Calculated properties

compound  symmetry  case  theory  remark  maximum zone-center phonon frequency (no LO-TO splitting) [1/cm]  expt.
SnScSe$_2$I  I$\bar{4}$m2, tetragonal  -  LDA  without LO-TO splitting  261  -
PtTiSi  F$\bar{4}$3m, cubic  -  MACE-MPA-0 (machine-learned potential)  without LO-TO splitting  280  -
SnHfO$_4$  Cmmm, orthorhombic  (001) biaxial strain, ε = +1.6%  CHGNet 0.3.0+D3(BJ) (machine-learned potential)  without LO-TO splitting  662  -
GeSc2S2Te2  I-4m2  -  PET-MAD-S 1.6 (machine-learned potential)  without LO-TO splitting  254  -
Pb$_2$SeTe  P3m1, trigonal  -  MACE-MPA-0 (machine-learned potential)  without LO-TO splitting  110  -
wurtzite cadmium monosulfide  -  +2.25% shear, axes [11$\bar{2}$0] and [0001]  MACE-MPA-0+D3(BJ) (machine-learned potential)  without LO-TO splitting  289  CdS (F-43m): highest zone-centre phonon = 246 cm⁻¹ (film, 4.1 nm, 100 K, in situ resonant Raman)
InAu3O2  Pmma  -  PBE  without LO-TO splitting  520  -
AgLi$_2$SbBr$_6$  Fm$\bar{3}$m, cubic  -  PBEsol  without LO-TO splitting  192  -
Ga5P4As  R3m  -  MACE-MPA-0+D3(BJ) (machine-learned potential)  without LO-TO splitting  372  -
InGaS2  -  sheet  PBE+D3(BJ)  without LO-TO splitting  330  -
hexagonal trisodium antimonide  P6$_3$/mmc, hexagonal  (0001) biaxial strain, ε = +0.8%  PBEsol  without LO-TO splitting  198  -
InGa3B2As6  P3m1  -  PET-OMAD-S (machine-learned potential)  without LO-TO splitting  596  -
Fe$_4$Ni$_3$  C2/m, monoclinic  -  PBEsol  without LO-TO splitting  302  -
TiW  Cmmm  +1.5% uniaxial strain along [010]  PBEsol  without LO-TO splitting  239  -
NbW  Cmmm  at 3 GPa  PET-OMat-S (machine-learned potential)  without LO-TO splitting  226  -
Pb3SeTe2  P-3m1  -  PET-OMAD-S (machine-learned potential)  without LO-TO splitting  116  -
SnSb$_2$S$_2$Te$_2$  -  ultrathin sheet, isotropic in-plane strain of -1%  PBEsol  without LO-TO splitting  238  -
Sc5InN6  P2/m  -  PBE  without LO-TO splitting  623  -
xenotime-type scandium(III) phosphate  -  +1.5% strain along [110], no Poisson relaxation  PBEsol  without LO-TO splitting  1043  -
Ga$_2$TeSe  -  ultrathin sheet  vdW-DF-cx  without LO-TO splitting  293  -
H$_4$MgZnO$_4$  C2/m, monoclinic  uniaxially strained by +0.75% along [010]  PET-OMat-S+D3(BJ) (machine-learned potential)  without LO-TO splitting  3743  -
TaZrC$_2$  P4/mmm, tetragonal  -  PBEsol  without LO-TO splitting  639  -
zinc-blende ZnS  F-43m  +1% biaxial strain in the (001) plane, other dimensions held  PBE  without LO-TO splitting  260  unstrained ZnS (F-43m): highest zone-centre phonon = 277 cm⁻¹ (Raman scattering at room temperature)
Na$_2$MoO$_4$ (disodium molybdate)  Fd$\bar{3}$m, cubic  (001) biaxial strain, ε = -1%  PBEsol  without LO-TO splitting  900  unstrained Na2MoO4 (cubic spinel, Fd-3m): highest zone-centre phonon = 888 cm⁻¹ (powder, 300 K, Raman spectroscopy)